B4 zinc oxide, +3.6% biaxial strain parallel to (0001) | r2SCAN | calculated band gap: 1.2 eV; vs experiment: unstrained ZnO (P63mc): band gap = 3.2 eV (300 K)
B1 lithium fluoride, at 3 GPa | PET-OMAD-S (machine-learned potential) | V/N: 8 Å³ per atom; vs experiment: LiF (Fm-3m) at ambient pressure: volume = 8.17 Å³/atom (diffraction)
Ge₂Si [I4₁/amd, tetragonal] | PBEsol (remark: doubtful) | phonon thermal conductivity along the c-axis at 300 K: 37.32 W m-1 K-1 | average lattice thermal conductivity of the isotopically pure crystal at 300 K: 59.03 W m-1 K-1
cubic perovskite CsCaCl3 [Pm-3m] | PBEsol (remark: without LO-TO splitting) | ω_max(Γ): 267 cm^-1
Al₃Cu [Pm3̄m, cubic] | PBEsol | V/N: 15 Å³ per atom
Zr [Fm-3m] | PBEsol | resistivity ρ at 300 K: 31 μΩ·cm; vs experiment: Zr (P63/mmc): resistivity = 41 μΩ cm (293 K, soft)
minrecordite ZnCaC₂O₆ | r2SCAN | hole effective mass (harmonic mean over directions): 2.262 m0
matlockite-type BaFCl [P4/nmm, tetragonal], at 6 GPa | PBEsol (remark: without LO-TO splitting) | ω_max(Γ): 319 cm^-1
AlB2-type zirconium diboride, at 5 GPa | r2SCAN | ab-plane electron-phonon resistivity at 300 K: 4.492 μΩ·cm | phonon-limited resistivity along the c axis at 300 K: 5.508 μΩ·cm | electron-phonon coupling constant λ: 0.123 | electronic mean free path at T = 300 K: 50.52 nm; vs experiment: ZrB2 (AlB2-type hexagonal, P6/mmm) at ambient pressure: resistivity = 10 μΩ cm (ceramic, 300 K, four-probe ac resistivity); ZrB2 (hexagonal, P6/mmm) at ambient pressure: resistivity = 9.2 μΩ cm
hexagonal magnesium diboride, (112̄0) plane strained biaxially by -2.4%, remaining dimensions unchanged | PBEsol | average nearest-neighbor distance ⟨dNN⟩: 1.968 angstrom | shortest center-to-vertex distance in the Mg coordination polyhedron: 2.422 angstrom | longest Mg bond length in the first coordination shell: 2.452 angstrom
AlBN₂ [P4̄m2, tetragonal], (001) plane strained biaxially by +4.5%, remaining dimensions unchanged | GW (G0W0 from PBE) | calculated minimum vertical band gap: 4.286 eV
ordered Ta₀.₅Nb₀.₅Ir₃ [Fm3̄m, cubic] | PET-OMAD-S (machine-learned potential) | bulk modulus: 314 GPa